{"formula": "FePS3", "sg": "C2/m, #12", "case": "biaxial ε∥ = -1.2%, (001) plane", "xc": "r2SCAN", "remark": "not the ground state", "maximum local spin moment [μB]": 3.291, "observed": "unstrained FePS3 (monoclinic layered, C2/m): ordered moment 4.52 μB (single crystal, for Fe, 2 K, single-crystal neutron diffraction)"}